1. wurtzite Al₀.₆₇Sc₀.₃₃N in which Be replaces 2.08% of the cations and O replaces 2.08% of the anions, stress-free, Al₃₁Sc₁₆BeN₄₇O SQS supercell, one configuration: DFT-LDA (remark: not checked against measurements) a 3.244 angstrom, c-axis lattice parameter 4.906 angstrom
2. anatase-phase TiO₂ with 2 Ba substituted for Ti and 2 O atoms removed in a cell of 8 formula units, most stable ordering identified (P1̄), optimized at zero stress, undistorted anatase axes labeled so that a ≤ b: DFT-LDA (remark: not checked against measurements; the anatase cell is probably only metastable) lattice constant a 3.706 angstrom, cell parameter along the b axis 3.831 angstrom, c-axis lattice constant 10.880 angstrom, V_f.u. 37.91 Å^3, largest cell-angle deviation Δθ_max from 90° 10.2 degrees
3. anatase TiO₂ supercell of 16 formula units with 1 Y and 1 Ta substituting for Ti, stress-free P1 structure, lowest-energy arrangement identified, parent anatase axes, a ≤ b: DFT (PBEsol) (remark: not checked against measurements) lattice constant a 3.802 angstrom, cell parameter along the b axis 3.803 angstrom, c-axis lattice constant 9.736 angstrom, V_f.u. 35.19 Å^3, largest cell-angle deviation Δθ_max from 90° 0.4 degrees
4. Ta-substituted anatase TiO₂ with 4 of the Ti atoms replaced and 1 removed in every 12 formula units, stress-free P1 structure, lowest-energy arrangement identified, parent anatase axes, a ≤ b: DFT (PBEsol) (remark: not checked against measurements) lattice constant a 3.834 angstrom, cell parameter along the b axis 3.853 angstrom, c-axis lattice constant 9.548 angstrom, V_f.u. 35.27 Å^3, largest cell-angle deviation Δθ_max from 90° 0.1 degrees
5. Hf₀.₂₅Zr₀.₇₅O₂:Sc (Pca2₁, 6.25% cation-site substitution, 1.56% of O sites vacant for charge balance), stress-free, Zr₂₃Hf₇Sc₂O₆₃ SQS supercell, one configuration: r²SCAN+rVV10 (remark: not checked against measurements) a 5.252 angstrom, unit-cell edge b 5.051 angstrom, c-axis lattice parameter 5.084 angstrom
6. perovskite SrTiO₃ with 3 Sr replaced by Ba in a supercell of 4 formula units, lowest arrangement found, (110) film at 0% biaxial strain, space group Pm, pseudocubic axes a ≤ b: DFT (PBEsol) (remark: not checked against measurements; for one orientation of the dopants) lattice constant a 3.968 angstrom, cell parameter along the b axis 3.968 angstrom, c-axis lattice constant 3.966 angstrom, V_f.u. 62.43 Å^3, mean metal–anion–metal bridging angle between octahedra 173.0 degrees, largest cell-angle deviation Δθ_max from 90° 0.1 degrees
7. ThSi2-type YSi2 [I41/amd]: DFT (r2SCAN) lattice constant a 3.986 angstrom, c-axis lattice parameter 14.486 angstrom; vs experimental value: a = 4.04, c = 13.42 Å (alpha-ThSi2 type)
8. Sc-substituted wurtzite GaN (41.7% of all cation sites) with substitution limited to every second c-plane cation layer, Ga₂₈Sc₂₀N₄₈ supercell, zero stress: DFT (PBEsol) a 3.324 angstrom, c-axis lattice parameter 5.233 angstrom
9. AlN with 4.17% cation-site Dy doping in the layered-hexagonal (h-BN-type) phase, layers held planar, stress-free, Al₄₆Dy₂N₄₈ SQS supercell, one configuration: DFT (PBEsol) (remark: not checked against measurements) a 3.331 angstrom, c-axis lattice parameter 4.196 angstrom
10. wurtzite ZnO with Be on 25% of the cation sites, (0001) film at +1% biaxial strain, one quasi-random Zn36Be12O48 cell: DFT (PBEsol) (remark: not checked against measurements) a 3.123 angstrom, c-axis lattice parameter 4.947 angstrom
11. polar orthorhombic (Pca21) ZrO2 with Lu on 6.25% of the cation sites and Ta on 6.25% of the cation sites, stress-free, one quasi-random Zr28Lu2Ta2O64 cell: r²SCAN+rVV10 (remark: not checked against measurements) a 5.268 angstrom, unit-cell edge b 5.060 angstrom, c-axis lattice parameter 5.083 angstrom
12. wurtzite AlN with Ge on 18.8% of the cation sites and compensating vacancies on 6.25% of the cation sites, stress-free, one quasi-random Al36Ge9N48 cell: DFT (r2SCAN) (remark: not checked against measurements) a 3.118 angstrom, c-axis lattice parameter 5.010 angstrom
13. Be-doped GaN in the planar-constrained layered hexagonal phase (6.25% cation substitution, compensating vacancies at 2.08% of N sites), stress-free, Ga₄₅Be₃N₄₇ SQS supercell, one configuration: DFT (PBEsol) (remark: not checked against measurements) a 3.291 angstrom, c-axis lattice parameter 4.690 angstrom
14. MgHg [Pm-3m]: DFT (PBEsol) lattice constant a 3.437 angstrom; vs experimental value: a = 3.449 Å (CsCl type)
15. perovskite SrTiO3 with 4 Ba for Sr in 8 formula units, one quasi-random cell, stress-free, space group Cc, pseudocubic axes a ≤ b ≤ c: r²SCAN+rVV10 (remark: not checked against measurements) lattice constant a 3.947 angstrom, cell parameter along the b axis 3.947 angstrom, c-axis lattice constant 3.957 angstrom, V_f.u. 61.64 Å^3, mean metal–anion–metal bridging angle between octahedra 174.0 degrees, largest cell-angle deviation Δθ_max from 90° 0.1 degrees
16. Mg-Zr co-doped wurtzite AlN with 16.7% Mg and 16.7% Zr on the cation sites, stress-free, Al₃₂Mg₈Zr₈N₄₈ SQS supercell, one configuration: hybrid DFT (HSE06) (remark: not checked against measurements) a 3.245 angstrom, c-axis lattice parameter 5.032 angstrom
17. B3-type ZnO with Be at 25% cation-site occupancy, stress-free, Zn₃₆Be₁₂O₄₈ SQS supercell, one configuration: DFT (PBEsol) (remark: not checked against measurements) a 4.352 angstrom
18. Sc-substituted wurtzite GaN (33.3% of all cation sites) with substitution limited to every second c-plane cation layer, Ga₃₂Sc₁₆N₄₈ supercell, zero stress: DFT-LDA a 3.263 angstrom, c-axis lattice parameter 5.184 angstrom
19. Al₀.₆₇Sc₀.₃₃N (wurtzite), Y content 16.7% of cation sites, (0001) epitaxial film, -2% biaxial strain, alloy modeled by one Al₂₄Sc₁₆Y₈N₄₈ SQS: DFT (r2SCAN) (remark: not checked against measurements) a 3.336 angstrom, c-axis lattice parameter 5.180 angstrom
20. perovskite SrTiO₃ with 3 Sr replaced by Ba in a supercell of 4 formula units, lowest arrangement found, (111) film clamped to the lattice of SrRuO3, space group Pm, pseudocubic axes a ≤ b ≤ c: r²SCAN+rVV10 (remark: not checked against measurements; for one orientation of the dopants) lattice constant a 3.943 angstrom, cell parameter along the b axis 3.945 angstrom, c-axis lattice constant 3.945 angstrom, V_f.u. 61.33 Å^3, mean metal–anion–metal bridging angle between octahedra 174.1 degrees, largest cell-angle deviation Δθ_max from 90° 1.0 degrees
21. polar Pca2₁ Hf₀.₅Zr₀.₅O₂ with cation-site fractions of 12.5% In and 12.5% Nb, stress-free, Hf₁₂Zr₁₂In₄Nb₄O₆₄ SQS supercell, one configuration: r²SCAN+rVV10 (remark: not checked against measurements) a 5.255 angstrom, unit-cell edge b 5.024 angstrom, c-axis lattice parameter 5.063 angstrom
22. HfOsSi [P-62m]: DFT (PBEsol) (remark: the lattice has imaginary phonons at 295 K in one or more functionals) lattice constant a 6.5756 angstrom, c-axis lattice parameter 3.7033 angstrom
23. Mg-Ti co-doped wurtzite GaN with 16.7% Mg and 16.7% Ti on the cation sites, (0001) epitaxial film, 0% biaxial strain, alloy modeled by one Ga₃₂Mg₈Ti₈N₄₈ SQS: r²SCAN+rVV10 (remark: not checked against measurements) a 3.229 angstrom, c-axis lattice parameter 5.176 angstrom
24. rutile TiO₂ supercell (16 formula units) containing 1 oxygen vacancy and 2 Dy substituting for Ti, energetically most favorable arrangement found, stress-free (P1), referred to the ideal rutile cell with a ≤ b: DFT (PBEsol) (remark: not checked against measurements; the rutile cell is partly reconstructed; the rutile cell can't hold a distortion that may lower it) lattice constant a 4.641 angstrom, cell parameter along the b axis 4.661 angstrom, c-axis lattice constant 3.037 angstrom, V_f.u. 32.80 Å^3, largest cell-angle deviation Δθ_max from 90° 3.1 degrees
25. SrSn3 [R-3m]: DFT (r2SCAN) unit-cell parameter a referred to hexagonal axes 6.914 angstrom, c (hexagonal axes) 34.503 angstrom
26. polar orthorhombic (Pca21) Hf0.5Zr0.5O2 with Ge on 9.38% of the cation sites, stress-free, one quasi-random Zr15Hf14Ge3O64 cell: DFT-LDA (remark: not checked against measurements) a 5.221 angstrom, unit-cell edge b 4.961 angstrom, c-axis lattice parameter 5.003 angstrom
27. ScAu₂In [Fm3̄m, cubic]: RPBE lattice constant a 6.868 angstrom; vs experimental value: a = 6.695 Å (polycrystal, powder X-ray diffraction)
28. Pca21-phase ZrO₂ doped with 3.12% Y and 3.12% Sc (cation-site basis) and containing 1.56% compensating O vacancies (O-site basis), stress-free, Zr₃₀YScO₆₃ SQS supercell, one configuration: r²SCAN+rVV10 (remark: not checked against measurements) a 5.270 angstrom, unit-cell edge b 5.071 angstrom, c-axis lattice parameter 5.104 angstrom
29. wurtzite Al0.75Sc0.25N with Ga on 16.7% of the cation sites, (0001) film at -2% biaxial strain, one quasi-random Al28Sc12Ga8N48 cell: DFT (PBEsol) (remark: not checked against measurements) a 3.168 angstrom, c-axis lattice parameter 5.149 angstrom
30. CuBe [Pm-3m]: DFT (r2SCAN) lattice constant a 2.673 angstrom; vs experimental value: a = 2.7 Å (γ, CsCl type, equilibrium precipitate in Cu-Be alloy)
31. GaN (wurtzite), Dy content 4.17% of cation sites, stress-free, Ga₄₆Dy₂N₄₈ SQS supercell, one configuration: DFT-LDA (remark: not checked against measurements) a 3.177 angstrom, c-axis lattice parameter 5.164 angstrom
32. anatase TiO₂ supercell of 8 formula units with 2 La and 1 W substituting for Ti, stress-free P1 structure, lowest-energy arrangement identified, parent anatase axes, a ≤ b: r²SCAN+rVV10 (remark: not checked against measurements; the anatase cell is probably only metastable; the anatase cell is partly reconstructed) lattice constant a 3.796 angstrom, cell parameter along the b axis 3.929 angstrom, c-axis lattice constant 10.830 angstrom, V_f.u. 39.65 Å^3, largest cell-angle deviation Δθ_max from 90° 10.2 degrees